alpha-Al2O3 in #167 by BEEF-vdW -> volume 9 Å³ per atom; vs experiment: volume = 8.47 Å³/atom (diffraction)
Cu2SnS3 in Cc by DFT-PBE -> volume 21 Å³ per atom; vs experiment: volume = 20.06 Å³/atom (293 K, diffraction)
BeAl2O4 in Pnma by revTPSS -> volume 8 Å³ per atom; vs experiment: volume = 8.14 Å³/atom (diffraction)
B2 AgMg in #221 by AM05 -> volume 18 Å³ per atom; vs experiment: volume = 18.16 Å³/atom (diffraction)
Lu in #194 by DFT-PBEsol -> volume 27 Å³ per atom; vs experiment: volume = 29.69 Å³/atom (diffraction)
Ni3Sn-type Al3La in #194 by r²SCAN+D4 -> volume 22 Å³ per atom
double perovskite NbYSr2O6 by PBE+D3 -> volume 14 Å³ per atom; vs experiment: volume = 14.05 Å³/atom (293 K, diffraction)
Zr2Co in I4/mcm by BEEF-vdW -> volume 19 Å³ per atom; vs experiment: volume = 18.62 Å³/atom (diffraction)
VNdO4 in #141 by DFT (r2SCAN) -> volume 15 Å³ per atom; vs experiment: volume = 14.39 Å³/atom (diffraction)
spinel Co3S4 by revTPSS -> volume 14 Å³ per atom; vs experiment: volume = 14.84 Å³/atom (diffraction)
L21 SnMnRh2 by vdW-DF-cx -> volume 15 Å³ per atom; vs experiment: volume = 15.27 Å³/atom (diffraction)
LaAl in Cmcm by r²SCANh -> volume 27 Å³ per atom
C15 Fe2Y in #227 by HSEsol -> volume 17 Å³ per atom
VInO4 in #63 by r²SCAN+rVV10 -> volume 13 Å³ per atom; vs experiment: volume = 13.53 Å³/atom (diffraction)
BiSbTeSe2 in #160 by B3LYP (remark: it relaxed far from the starting structure) -> volume 45 Å³ per atom
Os4EuSb12 in #204 by r²SCAN+rVV10 -> volume 24 Å³ per atom
Zr2Ag in I4/mmm by LAK -> volume 23 Å³ per atom; vs experiment: volume = 21.08 Å³/atom (diffraction)
Rh2GdSi2 in #139 by rev-vdW-DF2 -> volume 16 Å³ per atom
Re4Si7 in #8 by r²SCAN0 -> volume 13 Å³ per atom
Th2S3 in Pnma by rev-vdW-DF2 -> volume 23 Å³ per atom; vs experiment: volume = 23.61 Å³/atom (diffraction)
B2 FeTi by RPBE -> volume 13 Å³ per atom; vs experiment: volume = 13.18 Å³/atom (diffraction)
MgBr2 in #164 by DFT (r2SCAN) -> volume 28 Å³ per atom
Gd5Si3 in #193 by B3LYP -> volume 26 Å³ per atom; vs experiment: volume = 25.19 Å³/atom (diffraction)
Ce2O3 in P-3m1 by MS2 -> volume 16 Å³ per atom; vs experiment: Ce2O3 (P321): volume = 15.80 Å³/atom (diffraction)